C4H2N2S4 (space group P21/c, #14), at a pressure of 4.5 GPa by rVV10 -> unit-cell edge length a 5.047 Å, b 9.714 Å, c 6.887 Å, theoretical density 2.293 g/cc, ⟨d_NN⟩ 1.360 Å, mean first-shell distance ⟨R⟩ for the S site 1.674 Å
Hf3ZrO8 (space group P-4m2), -3% biaxial strain in the (110) plane by DFT (PBEsol) -> unit-cell edge length a 3.530 Å, c 9.977 Å, theoretical density 10.09 g/cc, ⟨d_NN⟩ 2.063 Å, shortest Zr–neighbor distance in the first coordination shell 2.071 Å, d_max from Zr to its first coordination shell 2.071 Å
CsZnInCl6 (space group P312, #149) by DFT (PBEsol) -> unit-cell edge length a 6.439 Å, c 7.737 Å, theoretical density 3.143 g/cc, ⟨d_NN⟩ 2.567 Å
NbMoRuCo (space group F-43m, #216), under uniaxial strain of -1.2% in the [111] direction by DFT (PBEsol) -> unit-cell edge length a 6.072 Å, theoretical density 10.35 g/cc, ⟨d_NN⟩ 2.570 Å, shortest Mo–neighbor distance in the first coordination shell 2.550 Å, d_max from Mo to its first coordination shell 2.656 Å, mean transverse normal strain 0.433 %
MgBeSnPbAs4 (space group C2, #5) by hybrid DFT (HSE06) -> unit-cell edge length a 8.253 Å, b 11.85 Å, c 13.05 Å, theoretical density 5.418 g/cc, ⟨d_NN⟩ 2.413 Å, lattice angle β of the conventional cell 108.4 °
Zn2Si2PSb2As (space group C2, #5) by hybrid DFT (HSE06) -> unit-cell edge length a 12.67 Å, b 5.833 Å, c 5.745 Å, theoretical density 4.691 g/cc, ⟨d_NN⟩ 2.403 Å, lattice angle β of the conventional cell 116.6 °
Mo2Co (space group I4/mcm, #140) by DFT (r2SCAN) -> unit-cell edge length a 5.903 Å, c 4.762 Å, theoretical density 10.04 g/cc, ⟨d_NN⟩ 2.478 Å, shortest Mo–neighbor distance in the first coordination shell 2.527 Å, d_max from Mo to its first coordination shell 3.152 Å
Nb2Cr3Mo (space group R-3m) by DFT (r2SCAN) -> unit-cell edge length a 4.960 Å, c 12.35 Å, theoretical density 8.284 g/cc, ⟨d_NN⟩ 2.627 Å
TiTa2NiSi4 (space group Pmm2, #25), at a pressure of 1.5 GPa by DFT (PBEsol) -> unit-cell edge length a 3.389 Å, b 7.392 Å, c 4.516 Å, theoretical density 8.526 g/cc, ⟨d_NN⟩ 2.481 Å, shortest Ti–neighbor distance in the first coordination shell 2.572 Å
Ta5Cr2 (space group R-3m, #166) by DFT (r2SCAN) -> unit-cell edge length a 4.528 Å, c 19.12 Å, theoretical density 14.80 g/cc, ⟨d_NN⟩ 2.629 Å, shortest Ta–neighbor distance in the first coordination shell 2.596 Å, d_max from Ta to its first coordination shell 3.211 Å
C6H8O4 (space group P1, #1), +3.6% equibiaxial strain in (010) by HSE06+D3 -> unit-cell edge length a 4.597 Å, b 4.448 Å, c 8.410 Å, theoretical density 1.474 g/cc, ⟨d_NN⟩ 1.093 Å, shortest O–neighbor distance in the first coordination shell 0.973 Å; vs experiment: C6H8O4 (P1): a = 4.558, b = 4.747, c = 8.15 Å (293 K, X-ray diffraction, on the paper's own axes)
sodium octafluorotantalate (Na3TaF8) (space group C2/c, #15), at a pressure of 4 GPa by DFT (r2SCAN) -> unit-cell edge length a 11.20 Å, b 5.198 Å, c 10.74 Å, theoretical density 4.915 g/cc, ⟨d_NN⟩ 2.048 Å, shortest Ta–neighbor distance in the first coordination shell 1.979 Å; vs experiment: Na3TaF8 (C2/c): a = 11.52, b = 5.38, c = 11.21 Å (X-ray diffraction, on the paper's own axes)
Ti3PtS8 (space group R-3m, #166), +4.5% equibiaxial strain in (0001) by HSE06+D3 -> unit-cell edge length a 7.065 Å, c 17.54 Å, theoretical density 3.910 g/cc, ⟨d_NN⟩ 2.421 Å, shortest S–neighbor distance in the first coordination shell 2.407 Å, d_max from S to its first coordination shell 2.448 Å
tetragonal CsO2 (space group I4/mmm), +1.2% biaxial strain in the (001) plane by DFT (r2SCAN) -> unit-cell edge length a 4.421 Å, c 7.239 Å, theoretical density 3.870 g/cc, ⟨d_NN⟩ 1.877 Å, shortest O–neighbor distance in the first coordination shell 1.342 Å, d_max from O to its first coordination shell 1.342 Å; vs experiment: unstrained CsO2 (C11, CaC2 type, I4/mmm): a = 6.25 Å (face-centred tetragonal cell); unstrained CsO2 (tetragonal, I4/mmm): density = 3.77 g/cm³ (298 K)
potassium niobate (KNbO3) (space group Pm-3m, #221) by hybrid DFT (HSE06) -> unit-cell edge length a 3.980 Å, theoretical density 4.741 g/cc, ⟨d_NN⟩ 2.155 Å, shortest O–neighbor distance in the first coordination shell 1.990 Å, d_max from O to its first coordination shell 1.990 Å; vs experiment: a = 4.007 Å (perovskite, single lattice constant given, cubic cell implied), density = 4.634 g/cm³ (cubic perovskite, calculated from crystal structure)
Mn5SeTe4 (space group I-4m2, #119), spin-unpolarized by DFT (PBEsol) -> unit-cell edge length a 3.777 Å, c 30.06 Å, theoretical density 6.690 g/cc, ⟨d_NN⟩ 2.390 Å
Ca4CdSn2 (space group R-3m, #166), at a pressure of 8 GPa by DFT (r2SCAN) -> unit-cell edge length a 5.098 Å, c 24.83 Å, theoretical density 4.547 g/cc, ⟨d_NN⟩ 3.079 Å, shortest Sn–neighbor distance in the first coordination shell 3.055 Å, d_max from Sn to its first coordination shell 3.181 Å
La4CuO7 (space group C2/m, #12), under uniaxial strain of -1.6% in the [100] direction by DFT (r2SCAN) -> unit-cell edge length a 13.13 Å, b 4.079 Å, c 9.175 Å, theoretical density 6.704 g/cc, ⟨d_NN⟩ 2.200 Å, shortest O–neighbor distance in the first coordination shell 1.897 Å
Ta2Pd4Au3 (space group C2/m, #12) by DFT (PBEsol) -> unit-cell edge length a 8.844 Å, b 3.916 Å, c 8.544 Å, theoretical density 16.24 g/cc, ⟨d_NN⟩ 2.766 Å, lattice angle β of the conventional cell 107.7 °
Fe5Ga2Al (space group I4/mmm), spins ferromagnetic by DFT (PBEsol) -> unit-cell edge length a 4.070 Å, c 11.10 Å, theoretical density 8.053 g/cc, ⟨d_NN⟩ 2.448 Å
In2AlN3 (space group P3m1, #156), under uniaxial strain of +0.5% in the [0001] direction by DFT (r2SCAN) -> unit-cell edge length a 3.385 Å, c 16.78 Å, theoretical density 5.955 g/cc, ⟨d_NN⟩ 2.019 Å, shortest N–neighbor distance in the first coordination shell 1.865 Å, d_max from N to its first coordination shell 2.196 Å
Si2GeC3 (space group Cm, #8), +1.6% equibiaxial strain in (100) by DFT (r2SCAN) -> unit-cell edge length a 31.13 Å, b 3.178 Å, c 5.502 Å, theoretical density 4.087 g/cc, ⟨d_NN⟩ 1.907 Å, shortest Ge–neighbor distance in the first coordination shell 1.956 Å
Ag2ZnSiS4 (space group Pc, #7), under uniaxial strain of +0.5% in the [001] direction by hybrid DFT (HSE06) -> unit-cell edge length a 6.443 Å, b 6.587 Å, c 10.25 Å, theoretical density 4.296 g/cc, ⟨d_NN⟩ 2.262 Å, shortest Si–neighbor distance in the first coordination shell 2.128 Å; vs experiment: unstrained Ag2ZnSiS4 (monoclinic, Pc): density = 4.366 g/cm³ (calculated from X-ray cell)
CrZr2NbN4 (space group I-4m2, #119), magnetic moments reversed on every other (001) plane by DFT (PBEsol) -> unit-cell edge length a 4.433 Å, c 8.790 Å, theoretical density 7.369 g/cc, ⟨d_NN⟩ 2.162 Å
MgB2GeO6 (space group R-3) by hybrid DFT (HSE06) -> unit-cell edge length a 4.569 Å, c 14.42 Å, theoretical density 4.099 g/cc, ⟨d_NN⟩ 1.501 Å, shortest O–neighbor distance in the first coordination shell 1.375 Å, d_max from O to its first coordination shell 1.375 Å
Mo3Se2S2Te2 (space group Cm, #8), at a pressure of 3 GPa by r2SCAN+rVV10 -> unit-cell edge length a 12.86 Å, b 3.310 Å, c 9.956 Å, theoretical density 7.027 g/cc, ⟨d_NN⟩ 2.493 Å, shortest S–neighbor distance in the first coordination shell 2.399 Å
CuPN2 (space group I-42d, #122) by hybrid DFT (HSE06) -> unit-cell edge length a 4.483 Å, c 7.622 Å, theoretical density 5.313 g/cc, ⟨d_NN⟩ 1.757 Å, shortest Cu–neighbor distance in the first coordination shell 2.117 Å, d_max from Cu to its first coordination shell 2.117 Å; vs experiment: a = 4.503, c = 7.616 Å (powder X-ray diffraction)
SnGe5SeTe5 (space group Cm, #8) by DFT (r2SCAN) -> unit-cell edge length a 23.30 Å, b 4.196 Å, c 7.270 Å, theoretical density 5.885 g/cc, ⟨d_NN⟩ 2.775 Å, lattice angle β of the conventional cell 107.8 °
Sc4AsTe4 (space group C2/m, #12) by DFT (r2SCAN) -> unit-cell edge length a 13.59 Å, b 4.058 Å, c 10.04 Å, theoretical density 5.315 g/cc, ⟨d_NN⟩ 2.820 Å, lattice angle β of the conventional cell 120.2 °
Cd2SeTe (space group P3m1, #156) by DFT (r2SCAN) -> unit-cell edge length a 4.490 Å, c 29.35 Å, theoretical density 5.592 g/cc, ⟨d_NN⟩ 2.713 Å
CsTmS2 (space group R-3m, #166), +1% equibiaxial strain in (0001) by DFT (PBEsol) -> unit-cell edge length a 4.064 Å, c 23.46 Å, theoretical density 5.432 g/cc, ⟨d_NN⟩ 2.908 Å, shortest Cs–neighbor distance in the first coordination shell 3.439 Å, d_max from Cs to its first coordination shell 3.439 Å; vs experiment: unstrained CsTmS2 (R-3m): a = 4.022, c = 23.941 Å
TaWMo3 (space group Cm, #8), -1.2% equibiaxial strain in (001) by DFT (r2SCAN) -> unit-cell edge length a 12.96 Å, b 4.440 Å, c 2.804 Å, theoretical density 13.56 g/cc, ⟨d_NN⟩ 2.700 Å, shortest Ta–neighbor distance in the first coordination shell 2.737 Å